First-principles data

rock salt ZnTe in Fm-3m | WC | E_form: -0.10 eV atom⁻¹ [measured: ZnTe (F-43m): formation enthalpy -119.2 kJ/mol, or -0.6177 eV/atom (experimental value from handbooks)]
InSe in I4/mcm | DFT (PBE) | E_form: -0.45 eV atom⁻¹ [measured: InSe (rhombohedral, R3m): formation enthalpy -118 kJ/mol, or -0.6115 eV/atom (298 K)]
Zn4Te3O in Cm | WC (remark: doubtful: it includes the strain energy of another functional's geometry) | E_form: -0.48 eV atom⁻¹
cubic Laves phase LuCo2 in Fd-3m | DFT (PBE) | volume per atom: 14.8 A^3/atom [measured: volume 15.06 Å³/atom (diffraction)]